Computed values

formula & symmetry & system & functional & result & experiment \\
\hline
ordered Mg0.2Cd0.8Se & R3m & (0001) biaxial strain, ε = -1.2% & PET-OMAD-S (machine-learned potential) & E(ε) − E(0) 1.942 meV per atom; average in-plane stress (σxx + σyy)/2 (tensile > 0) -0.962 GPa & - \\
Ba2Cu2In & Immm & - & r2SCAN & min. optical phonon freq. at Γ (imag. as negative) 52.77 1/cm & - \\
titanium tin nitride (Ti2SnN) & R3m & - & PBEsol & directionally averaged resistivity–mean free path product 11.82 10⁻¹⁶ Ω m²; basal-plane ρλ 9.080 10⁻¹⁶ Ω m²; Poisson's ratio from the Hill-averaged bulk and shear moduli 0.274; longitudinal wave velocity of the polycrystalline aggregate 6.355 km s⁻¹; isotropic aggregate VS 3.544 km s⁻¹; Debye temperature from elastic constants 487.6 K & - \\
Cu2GaZn3 & P-4m2 & - & MACE-MPA-0 (machine-learned potential) & V/N 16.4 Å³ per atom & - \\
3C-SiC & F-43m & +4.5% biaxial strain in the (111) plane, other dimensions held & WC & E(ε) − E(0) 70.18 meV per atom; average in-plane stress (σxx + σyy)/2 (tensile > 0) 21.90 GPa & - \\
Ge2SSeTe2 & P3m1 & - & r²SCAN+D3(BJ) & ΔHf -0.03 eV atom⁻¹ & - \\
TiNbB4 & Pmma & 2 + 2 superlattice & PBEsol & electron-phonon coupling constant λ 0.351; electron mean free path at room temperature 12.44 nm & - \\
Sr2GeS4 & P21/m & - & HSE06 & calculated minimum direct band gap 3.542 eV & - \\
Mo2S2SeTe & P3m1 & - & r²SCAN+rVV10 & calculated density 6.313 g/cm^3; average nearest-neighbor distance 2.513 angstrom; a-axis length 3.321 angstrom; lattice parameter c 12.73 angstrom; ⟨d⟩ from the Mo site to its 6 NNs 2.532 angstrom & - \\
calcium rhodium nickel silicide (CaRhNiSi2) & I-4m2 & ε_[110] = -1.2%, uniaxial & SevenNet-l3i5 (machine-learned potential) & E(ε) − E(0) 0.849 meV per atom; tension-positive uniaxial stress -1.447 GPa & - \\
TeO3 & R-3c & - & DD-RSH-CAM & calculated minimum direct band gap 3.945 eV & - \\
monoclinic Cu2SiS3 & Cc & (001) biaxial strain, ε∥ = +3%, ε⊥ = 0 & PBEsol & calculated minimum direct band gap 0.927 eV & unstrained Cu2SiS3 (Cc): band gap 2.56 eV (powder) \\